Li15Mn7O24Sb (space group C2, #5) was studied in r2SCAN+U (remark: the magnetic order is undecided), where its net magnetization equals 0.45 Bohr magnetons per atom.
Within r²SCAN, O3VZn (space group Pnma, #62) is found to have a max. atomic moment of 0.71 Bohr magnetons, a net magnetization of 0.20 T and an E(lowest non-FM order) − E(FM) of 1 meV per magnetic atom.
Within r²SCAN, GeNi2Sc2 (space group P4/mbm, #127) is found to have a ρ of 5.97 g/cm^3, a formation energy ΔE_cp relative to the most competing phases of 140 meV atom⁻¹, an atomisation energy per atom of 4.82 eV atom⁻¹ and a total density of states (TDOS) at E_F of 0.54 per eV per atom.
Within r2SCAN+U, KNiO2 (space group I-42d, #122) is found to have a ρ of 3.63 g/cm^3 and a formation energy ΔE_cp relative to the most competing phases of 52 meV atom⁻¹.
Within r²SCAN, YRhIr2B2 (space group Cmmm) is found to have a shear modulus G of 126 GPa and a modulus of elasticity of 323 GPa.
ZrTiAl (space group P63/mmc) was studied in r²SCAN, where its formation enthalpy equals -0.36 eV atom⁻¹.
Within r2SCAN+U, CoF4Mn (space group P2/m, #10) is found to have a ρ of 4.20 g/cm^3.
Within r²SCAN, BaIr3Sn4 (space group P4/mmm, #123) is found to have a shear modulus G of 36 GPa and a modulus of elasticity of 97 GPa.
Within r2SCAN+rVV10, Cs2TlInTe4 (space group I-42m) is found to have a ρ of 5.81 g/cm^3, a formation energy ΔE_cp relative to the most competing phases of 6 meV atom⁻¹ and an atomisation energy per atom of 2.88 eV atom⁻¹.
AuCuI2 (space group P21/m, #11) was studied in HSE06, where its calculated electronic band gap equals 1.76 eV.
Within r²SCAN, LiLa2RuO6 (space group R-3) is found to have a max. atomic moment of 1.55 Bohr magnetons, a net magnetization of 0.00 T and an E(lowest non-FM order) − E(FM) of -27 meV per magnetic atom. Experiment gives LiLa2RuO6 (P21/c) an ordered moment of 2.2 μB (powder, for Ru, neutron diffraction).
Within HSE06, La2LiN4Sb (space group I-4, #82) is found to have a calculated direct band gap of 3.17 eV.
CLuRu3 (space group Pm-3m, #221) was studied in r²SCAN, where its formation enthalpy equals -0.28 eV atom⁻¹.
Within r²SCAN, NiRe2W (space group Cmcm, #63) is found to have a net magnetization of 0.00 Bohr magnetons per atom.
Within r²SCAN, lithium hypomanganate (space group Pmn21, #31) is found to have a calculated direct band gap of 1.87 eV.
Au5K3Tl (space group Imma, #74) was studied in PBE, where its formation enthalpy equals -0.30 eV atom⁻¹.
Within r²SCAN, ordered Cs0.5K0.5CaF3 (space group Fm-3m, #225) (no spin) is found to have a bulk modulus of 55 GPa.
FeOs2As6 (space group Pnnm) was studied in r²SCAN, where its volume per atom equals 16.4 Å3/atom.
Within r²SCAN, MnP-type IrSi (space group Pnma) is found to have a volume per atom of 14.1 Å3/atom. When IrSi (Pnma) is measured, the volume is 13.99 Å³/atom (diffraction).
CaIr4Ni (space group P-6m2, #187) was studied in r²SCAN, where its bulk modulus equals 214 GPa.
Rb2CaF4 (space group I4/mmm) was studied in r²SCAN, where its formation enthalpy equals -3.47 eV atom⁻¹.
LiScSi (space group P-62m, #189) was studied in PBE, where its formation enthalpy equals -0.57 eV atom⁻¹.
Cl6NiPd2 (space group C2/m, #12) was studied in HSE06, where its Heyd–Scuseria–Ernzerhof (HSE06) energy gap E_g equals 2.37 eV.
NiSiSr2 (space group P63/mmc, #194) was studied in r²SCAN, where its bulk modulus equals 26 GPa.
F3HgTl (space group R3c, #161) was studied in r²SCAN, where its formation enthalpy equals -1.73 eV atom⁻¹.
Within r²SCAN, scandium(III) sulfate (space group R-3c, #167) is found to have a formation enthalpy of -2.25 eV atom⁻¹. Measurements on Sc2(SO4)3 (R-3) find a formation enthalpy of -881 kcal/mol, or -2.247 eV/atom (298 K, solution calorimetry).
Within r2SCAN+U, Cl6CsMoV (space group P3m1, #156) is found to have a net magnetization of 0.67 Bohr magnetons per atom.
Ba3PBr3 (space group P21/m) was studied in r²SCAN, where its ρ equals 4.10 g/cm^3 and its atomisation energy per atom equals 4.05 eV atom⁻¹.
Within r²SCAN, OsSiY (space group Pnma, #62) is found to have a net magnetization of 0.00 Bohr magnetons per atom.
Within r2SCAN+U+rVV10, Cl6Cs2LiV (space group P-3m1, #164) is found to have a volume per atom of 26.4 Å3/atom.
Within r2SCAN+U+rVV10, B2MnO4 (space group I4122, #98) is found to have a ρ of 4.11 g/cm^3 and a formation energy ΔE_cp relative to the most competing phases of 202 meV atom⁻¹.
BCuS4Sr2 (space group Fddd, #70) was studied in PBE, where its ρ equals 3.70 g/cm^3 and its atomisation energy per atom equals 4.31 eV atom⁻¹.